Simulation summary

[PET-OMat-S (machine-learned potential)] Ge₆S₂Se₃Te (C2/m): wavenumber of the lowest-lying optical phonon at the Brillouin zone centre (negative if imaginary) = -82.91 cm-1
[r2SCAN meta-GGA] LiVF₆ (C2/m): wavenumber of the lowest-lying optical phonon at the Brillouin zone centre (negative if imaginary) = -34.94 cm-1, direction-averaged optical dielectric constant = 2.427, n∞ (orientational average) = 1.558
[HSE06 hybrid DFT] RbCrF₆ (R-3): magnetic moment per atom = 0.1 μ_B/atom
[AM05] Ag₂Te₂Se (C2/m): enthalpy of formation = 0.0 eV/atom
[LAK] AlB₂N₃ (I-4m2), +2.25% biaxial (110) strain at constant perpendicular cell length: ΔE vs. the undeformed cell = 15.34 meV per atom, mean in-plane normal stress in the tension-positive convention = 15.27 GPa
[r2SCAN meta-GGA] YRu₂GeSi (I4mm), (001) in-plane biaxial strain of +3%: wavenumber of the lowest-lying optical phonon at the Brillouin zone centre (negative if imaginary) = 117.7 cm-1
[HSE06 hybrid DFT] Zn2SiO4-III (Pnma), +1% biaxial strain in the (010) plane, other dimensions held: calculated band gap Eg = 4.7 eV; vs experiment: unstrained Zn2SiO4 (willemite, R-3): band gap = 5.4 eV
[TM] Y₃AlN (Pm-3m), (111) in-plane biaxial strain of +0.8%: DOS near EF (about ±0.2 eV) = 0.412 states/eV per atom, ΔE vs. the undeformed cell = 1.679 meV per atom, mean in-plane normal stress in the tension-positive convention = 1.629 GPa
[N12] AuAlS₂ (P2/c), +1.5% [001] uniaxial strain: ΔE vs. the undeformed cell = 1.344 meV per atom, stress along the uniaxial loading direction (positive for tension) = 1.755 GPa
[DFT-LDA] GeSiCSn (P-4m2): mean atomic volume = 17 Å3/atom
[DFT-LDA] orthorhombic lanthanum scandium oxide: calculated minimum direct energy gap = 3.893 eV; vs experiment: band gap = 6.0 eV (onset of optical conductivity)
[WC] Na2InGaSe4 (I-4): calculated minimum direct energy gap = 1.517 eV
[HSE06 hybrid DFT] Pb3CdSn2Te6 (Amm2): mean atomic volume = 33 Å3/atom
[DFT (PBEsol)] lithium indate (LiInO₂) (I-42d): harmonic average of the effective mass of holes over crystal directions = 0.837 m₀, G_VRH = 22.34 GPa, E_Hill = 60.80 GPa, C11 = 75.44 GPa, C12 = 67.93 GPa, C13 = 66.20 GPa
[PET-OMat-S (machine-learned potential)] SrScZn₂Ga₂ (P-3m1): G_VRH = 37.59 GPa, E_Hill = 90.64 GPa, C11 = 130.7 GPa, C12 = 26.90 GPa, C13 = 19.37 GPa, C33 = 82.29 GPa
[rev-vdW-DF2] InGaSSe (Cm): calculated band gap Eg = 1.0 eV
[r2SCAN+SOC] BaCaGa (I4mm): DOS near EF (about ±0.2 eV) = 0.737 states/eV per atom, Fermi-surface average of vF = 4.111 10⁵ m/s
[LAK] Nb₂TaMo₃ (P2/m) (remark: doubtful: it includes the strain energy of another functional's geometry): enthalpy of formation = 0.0 eV/atom
[r2SCAN+D3(BJ)-ATM] LaAgF₄ (P4/mmm): direction-averaged optical dielectric constant = 2.622, n∞ (orientational average) = 1.619, optical anisotropy Δn (ne − no) = -0.019
[EV93] K₄LiI₅ (R-3m): harmonic average of the effective mass of holes over crystal directions = 6.033 m₀
[DFT-LDA] trigonal lithium metaniobate: calculated band gap Eg = 3.5 eV; vs experiment: band gap = 4.0 eV (approximate)
[r2SCAN meta-GGA] CsCuC₂ (P4₂/mmc): mean atomic volume = 28 Å3/atom
[r2SCAN meta-GGA] Sb₄GaPAs₄ (R3m), at the lattice parameters of In₄GaPAs₄: DOS near EF (about ±0.2 eV) = 0.451 states/eV per atom
[HSE06 hybrid DFT] Ti3S2Se3Te (P3m1), +3.6% shear strain between [11-20] and [1-100]: DOS near EF (about ±0.2 eV) = 0.209 states/eV per atom
[r2SCAN+D4] K₃NaAg₂Te₃ (Amm2): enthalpy of formation = -0.8 eV/atom
[DFT (PBEsol)] CuVO₃ (Cm): mean atomic volume = 15 Å3/atom
[DFT (PBEsol)] Hg₂SSe (R3m): wavenumber of the lowest-lying optical phonon at the Brillouin zone centre (negative if imaginary) = 21.96 cm-1, lattice thermal conductivity at 300 K, averaged over x, y and z = 1.032 W/(m K), phonon thermal conductivity perpendicular to the c-axis at 300 K = 1.018 W/(m K), directionally averaged lattice thermal conductivity at 300 K without isotope scattering = 1.035 W/(m K)
[HISS+SOC] W₂Nb (Cmcm), (100) in-plane biaxial strain of -1.2%: DOS near EF (about ±0.2 eV) = 0.330 states/eV per atom, ΔE vs. the undeformed cell = 7.317 meV per atom, mean in-plane normal stress in the tension-positive convention = -6.218 GPa
[PET-OMat-S (machine-learned potential)] Ga₃AlP₂Sb₂ (Amm2): mean atomic volume = 25 Å3/atom
[DFT (PBEsol)] In₃Te₂S₂ (C2/m): enthalpy of formation = -0.4 eV/atom
[HSE06 hybrid DFT] Ag₂HgSiSTe₃ (Cm): calculated minimum direct energy gap = 1.123 eV, harmonic average of the effective mass of holes over crystal directions = 0.257 m₀
[B3PW91] K₂MgGeTe₄ (I-42m): calculated minimum direct energy gap = 1.949 eV